{"formula": "VW6Mo", "sg": "P4/mmm", "xc": "r2SCAN", "unscreened free-electron (Drude) plasma energy [eV]": 6.74, "lowest unscreened intraband plasma energy over electric-field directions [eV]": 6.58, "lowest plasmon energy [eV]": 15.84, "LSPR quality factor −ε′/ε″ (λ = 633 nm)": 0.01, "solar absorptivity of the opaque material [%]": 38, "daylight transmittance of a 10 nm film [%]": 19}
{"formula": "Y3Ni4Ge4", "sg": "Immm, no. 71", "xc": "r2SCAN", "unscreened free-electron (Drude) plasma energy [eV]": 3.79, "lowest unscreened intraband plasma energy over electric-field directions [eV]": 3.12, "lowest plasmon energy [eV]": 15.87, "LSPR quality factor −ε′/ε″ (λ = 633 nm)": 0.21, "solar absorptivity of the opaque material [%]": 45, "daylight transmittance of a 10 nm film [%]": 41}
{"formula": "Sr2PdPtSn4", "sg": "Amm2, no. 38", "xc": "r2SCAN", "unscreened free-electron (Drude) plasma energy [eV]": 4.39, "lowest unscreened intraband plasma energy over electric-field directions [eV]": 4.07, "lowest plasmon energy [eV]": 12.57, "solar absorptivity of the opaque material [%]": 46, "daylight transmittance of a 10 nm film [%]": 31, "spectral extent of optical hyperbolicity [eV]": 0.00}
{"formula": "Ca4Pd3", "sg": "C2/m, no. 12", "xc": "r2SCAN", "unscreened free-electron (Drude) plasma energy [eV]": 3.94, "lowest unscreened intraband plasma energy over electric-field directions [eV]": 3.35, "lowest plasmon energy [eV]": 9.12, "LSPR quality factor −ε′/ε″ (λ = 633 nm)": 0.88, "solar absorptivity of the opaque material [%]": 40, "daylight transmittance of a 10 nm film [%]": 54}
{"formula": "WMnRh6", "sg": "P4/mmm, no. 123", "xc": "r2SCAN", "unscreened free-electron (Drude) plasma energy [eV]": 5.58, "lowest unscreened intraband plasma energy over electric-field directions [eV]": 5.05, "lowest plasmon energy [eV]": 9.56, "LSPR quality factor −ε′/ε″ (λ = 633 nm)": 0.02, "solar absorptivity of the opaque material [%]": 31, "daylight transmittance of a 10 nm film [%]": 8}
{"formula": "CaSc2Au3", "sg": "P4/mmm, no. 123", "xc": "r2SCAN", "unscreened free-electron (Drude) plasma energy [eV]": 5.01, "lowest unscreened intraband plasma energy over electric-field directions [eV]": 3.26, "lowest plasmon energy [eV]": 11.71, "LSPR quality factor −ε′/ε″ (λ = 633 nm)": 0.70, "solar absorptivity of the opaque material [%]": 39, "daylight transmittance of a 10 nm film [%]": 54}
{"formula": "SrNbO3", "sg": "Imma", "xc": "r2SCAN", "unscreened free-electron (Drude) plasma energy [eV]": 4.69, "lowest plasmon energy [eV]": 2.22, "transparency bandwidth above the plasmon resonance [eV]": 2.75, "LSPR quality factor −ε′/ε″ (λ = 633 nm)": 3.2, "solar absorptivity of the opaque material [%]": 37, "daylight transmittance of a 10 nm film [%]": 96}
{"formula": "Sc2PtZn2", "sg": "Cmmm", "xc": "r2SCAN", "unscreened free-electron (Drude) plasma energy [eV]": 4.97, "lowest unscreened intraband plasma energy over electric-field directions [eV]": 3.55, "lowest plasmon energy [eV]": 12.45, "LSPR quality factor −ε′/ε″ (λ = 633 nm)": 0.41, "solar absorptivity of the opaque material [%]": 40, "daylight transmittance of a 10 nm film [%]": 37}
{"formula": "BaAu6Zn12", "sg": "R-3m, no. 166", "xc": "r2SCAN", "unscreened free-electron (Drude) plasma energy [eV]": 4.67, "lowest unscreened intraband plasma energy over electric-field directions [eV]": 4.57, "lowest plasmon energy [eV]": 10.29, "LSPR quality factor −ε′/ε″ (λ = 633 nm)": 0.54, "solar absorptivity of the opaque material [%]": 29, "daylight transmittance of a 10 nm film [%]": 19}
{"formula": "LaTiAsO", "sg": "P4/nmm, no. 129", "xc": "r2SCAN", "unscreened free-electron (Drude) plasma energy [eV]": 2.88, "lowest unscreened intraband plasma energy over electric-field directions [eV]": 0.35, "lowest plasmon energy [eV]": 1.13, "transparency bandwidth above the plasmon resonance [eV]": 0.00, "solar absorptivity of the opaque material [%]": 69, "daylight transmittance of a 10 nm film [%]": 63}
{"formula": "C49 HfSi2", "sg": "Cmcm, no. 63", "xc": "r2SCAN", "unscreened free-electron (Drude) plasma energy [eV]": 3.96, "lowest unscreened intraband plasma energy over electric-field directions [eV]": 2.70, "lowest plasmon energy [eV]": 19.01, "solar absorptivity of the opaque material [%]": 46, "daylight transmittance of a 10 nm film [%]": 18, "spectral extent of optical hyperbolicity [eV]": 0.00, "measured": "plasma energy = 1.5 eV (Drude parameters from optical data collated by Nava et al.)"}
{"formula": "Y8P3NSe3", "sg": "R-3m, no. 166", "xc": "r2SCAN", "unscreened free-electron (Drude) plasma energy [eV]": 2.98, "lowest unscreened intraband plasma energy over electric-field directions [eV]": 2.35, "lowest plasmon energy [eV]": 16.23, "solar absorptivity of the opaque material [%]": 59, "daylight transmittance of a 10 nm film [%]": 64, "spectral extent of optical hyperbolicity [eV]": 0.00}
{"formula": "Zr6CuAu", "sg": "Pm-3, no. 200", "xc": "r2SCAN", "unscreened free-electron (Drude) plasma energy [eV]": 3.89, "lowest plasmon energy [eV]": 15.80, "LSPR quality factor −ε′/ε″ (λ = 633 nm)": 0.50, "solar absorptivity of the opaque material [%]": 33, "daylight transmittance of a 10 nm film [%]": 20, "avg. Im ε_inter for λ from 800 to 2500 nm": 47}
{"formula": "Sr3Pd4Al4", "sg": "Immm, no. 71", "xc": "r2SCAN", "unscreened free-electron (Drude) plasma energy [eV]": 3.89, "lowest unscreened intraband plasma energy over electric-field directions [eV]": 3.30, "lowest plasmon energy [eV]": 12.50, "LSPR quality factor −ε′/ε″ (λ = 633 nm)": 0.52, "solar absorptivity of the opaque material [%]": 40, "daylight transmittance of a 10 nm film [%]": 38}
{"formula": "Ca2MgIr3Ga4", "sg": "P-4m2, no. 115", "xc": "r2SCAN", "unscreened free-electron (Drude) plasma energy [eV]": 3.94, "lowest unscreened intraband plasma energy over electric-field directions [eV]": 2.90, "lowest plasmon energy [eV]": 14.51, "LSPR quality factor −ε′/ε″ (λ = 633 nm)": 0.52, "solar absorptivity of the opaque material [%]": 34, "daylight transmittance of a 10 nm film [%]": 27}
{"formula": "Nb5Ru6Ga", "sg": "C2/m, no. 12", "xc": "r2SCAN", "unscreened free-electron (Drude) plasma energy [eV]": 3.61, "lowest unscreened intraband plasma energy over electric-field directions [eV]": 2.63, "lowest plasmon energy [eV]": 22.78, "solar absorptivity of the opaque material [%]": 40, "daylight transmittance of a 10 nm film [%]": 13, "spectral extent of optical hyperbolicity [eV]": 0.00}